Computed values

With PET-OMat-S (machine-learned potential), we obtain for In$_{5}$N$_{2}$As$_{3}$ [R3m] an elastic stiffness coefficient c$_{44}$ of 23.63 GPa, a VRH Poisson's ratio of 0.320, a calculated Vickers hardness (empirical relation) of 3.781 GPa, a longitudinal wave velocity of the polycrystalline aggregate of 4.044 km s⁻¹, a S-wave velocity of the polycrystalline material of 2.081 km s⁻¹ and a Debye temperature from elastic constants of 241.4 K.
With HSE06, we obtain for magnesium tin nitride (MgSnN$_{2}$) [R$\bar{3}$m] an electron effective mass of 0.20 m₀.
Calculations on ScRh$_{4}$Ga$_{3}$ [R$\bar{3}$m] with r2SCAN yield a ΔE$_{f}$ of -0.90 eV per atom.
Calculations on Hf$_{2}$SnS$_{4}$Te$_{2}$ [P3m1] ((0001)-plane biaxial strain: -1.6%) with r2SCAN+D3(BJ) yield an out-of-plane strain ε$_{⊥}$ for the (0001) orientation of 0.803 %.
With rMS-RPBEl, we obtain for Be3N2 [P63/mmc] an atomic volume of 7.0 A^3/atom. Experimentally, Be3N2 (Ia-3) has a volume of 6.75 Å³/atom (diffraction).
With PBEsol0, we obtain for InAlSe$_{2}$ [I$\bar{4}$2d] (pressurized to 2 GPa) a calculated minimum direct band gap of 2.683 eV.
Calculations on a sheet of As5P (+3% biaxial strain in its plane) with PBEsol (remark: doubtful: the gap is so narrow that the bands may be inverted) yield an electron effective mass of 0.14 m₀.
Calculations on PX-phase PbTiO3 [I4/m] (at 5 GPa) with r2SCAN yield a unit cell dimension a of 12.07 Å, a unit-cell edge length c of 3.780 Å, a density of 7.308 g/cm³ and a nearest-neighbor distance averaged over all atoms of 1.910 Å. In the lab, PbTiO3 (P4mm) at ambient pressure shows a density of 7.78 g/cm³ (ceramic). In the lab, PbTiO3 (I4/m) at ambient pressure shows a = 12.385, c = 3.82 Å (293 K, diffraction).
Calculations on Zr$_{4}$Ir$_{4}$FeCoNi$_{2}$Al$_{4}$ [I$\bar{4}$2m] ((001)-plane biaxial strain: +3%) with PBEsol yield a N(E) within ~0.4 eV of E$_{F}$ of 0.549 states/eV per atom, a spin polarization near E$_{F}$ of 12.63 %, an elastic strain energy of 12.24 meV atom⁻¹ and a mean in-plane normal stress in the tension-positive convention of 5.210 GPa.
With r2SCAN+rVV10, we obtain for W$_{2}$VSnS$_{8}$ [Imm2] a N(E) within ~0.4 eV of E$_{F}$ of 0.207 states/eV per atom, a spin polarization near E$_{F}$ of 34.18 % and a maximum local spin moment of 1.240 μB.
With PBEsol, we obtain for CaNbVO$_{6}$ [Cm] ([010], [100] shear strain component = +4.5%) (remark: doubtful) a hole effective mass (harmonic mean over directions) of 3.301 m₀.
With r2SCAN+rVV10, we obtain for C$_{12}$H$_{16}$CdN$_{2}$S$_{8}$ [C2/m] ((010)-plane biaxial strain: -0.8%) (remark: doubtful) an electron effective mass of 1.64 m₀.
Calculations on CsRb$_{2}$MnO$_{4}$ [I$\bar{4}$2m] (pressurized to 1 GPa) with r2SCAN yield a maximum local spin moment of 1.559 μB.
Calculations on MgPd$_{2}$Ga [Fm$\bar{3}$m] with MS1 yield a ΔE$_{f}$ of -0.77 eV per atom.
With PET-MAD-S 1.6 (machine-learned potential), we obtain for copper monosulfide (CuS) [C2/m] a ΔE$_{f}$ of -0.22 eV per atom. As measured, CuS (covellite, P63/mmc) has a formation enthalpy of -53.1 kJ/mol (298.15 K).
Calculations on CuSi [P6$_{3}$/mmc] with r2SCAN yield a density of 4.536 g/cm³, a nearest-neighbor distance averaged over all atoms of 2.336 Å, a unit cell dimension a of 4.072 Å, a unit-cell edge length c of 4.672 Å and a smallest separation between any copper atom and another atom of 2.336 Å.
Calculations on delafossite ScCuO$_{2}$ [R$\bar{3}$m] with LDA (remark: doubtful) yield a hole effective mass (harmonic mean over directions) of 0.951 m₀.
Calculations on Re$_{5}$Fe [Cmmm] with EV93 yield a N(E) within ~0.2 eV of E$_{F}$ of 0.848 states/eV per atom, a spin polarization near E$_{F}$ of -2.03 % and a maximum local spin moment of 1.849 μB.
Calculations on Ni$_{2}$AgCuAl$_{6}$ [P3m1] with HSE06 yield a calculated energy gap of 0.00 eV.
Calculations on Ni$_{2}$CuAgIn$_{2}$ [Amm2] with MACE-MPA-0 (machine-learned potential) yield a G$_{Hill}$ of 26.36 GPa, a Young's modulus (Voigt–Reuss–Hill average) of 71.61 GPa, a VRH Poisson's ratio of 0.358, a longitudinal wave velocity of the polycrystalline aggregate of 3.865 km s⁻¹, a S-wave velocity of the polycrystalline material of 1.816 km s⁻¹ and a Debye temperature from elastic constants of 232.4 K.
With PBEsol, we obtain for KNaCu2C4 [P4/mmm] a ΔE$_{f}$ of 0.42 eV per atom.
With r2SCAN, we obtain for NaPuCO5 [P63/mmc] (+2.4% isotropic strain within the (11-20) plane) an atomic volume of 13.2 A^3/atom.
With r2SCAN, we obtain for ZrCoNiZn [F222] ((110)-plane biaxial strain: -3%) a N(E) within ~0.2 eV of E$_{F}$ of 0.597 states/eV per atom, a mean magnitude of the group velocity on the Fermi surface of 3.751 10⁵ m/s, an elastic strain energy of 13.55 meV atom⁻¹ and a mean in-plane normal stress in the tension-positive convention of -4.421 GPa.
With PBEsol+DMFT, we obtain for Ru$_{2}$PtAl$_{3}$ [P4/mmm] (pressurized to 10 GPa) a largest paramagnetic-state d-shell local moment at long times of 0.062 μB, a largest instantaneous d-shell moment m$_{inst}$ of 1.339 μB and a quasiparticle mass enhancement 1/Z of 1.088.
With LDA, we obtain for C6H9N3S2 [P21] (+1.5% biaxial strain in the (001) plane) a calculated minimum direct band gap of 1.740 eV.
Calculations on Ag$_{6}$PO$_{5}$Br [F$\bar{4}$3m] with PBEsol yield a calculated energy gap of 0.00 eV.
With SevenNet-0 (machine-learned potential), we obtain for TiNiCo$_{6}$ [P4/mmm] (P4/mmm ordering, 33% unlike pairs) an E − E(Fm$\bar{3}$m ordering) of -11.35 meV atom⁻¹.
With r2SCAN, we obtain for BAlPSb [Fmm2] an E − E(P$\bar{4}$m2 ordering) of -15.81 meV atom⁻¹ and a N(E) within ~0.4 eV of E$_{F}$ of 0.044 states/eV per atom.
Calculations on LuCu$_{2}$Si [Cmcm] with PBEsol yield a N(E) within ~0.2 eV of E$_{F}$ of 0.415 states/eV per atom.
Calculations on CaMnAlIn$_{2}$ [P4/mmm] with HSE06 (remark: not the ground state; doubtful: it includes the strain energy of another functional's geometry) yield a ΔE$_{f}$ of 0.31 eV per atom.
With PBEsol, we obtain for NaK5P2 [P3m1] a calculated minimum direct band gap of 0.363 eV.
Calculations on Cr2Ir [Cmcm] (+1.5% biaxial strain in the (001) plane) with mBEEF (remark: doubtful: the average over energy may be far from the value at the Fermi level itself, and can even change the other way) yield a N(E) within ~0.2 eV of E$_{F}$ of 1.050 states/eV per atom.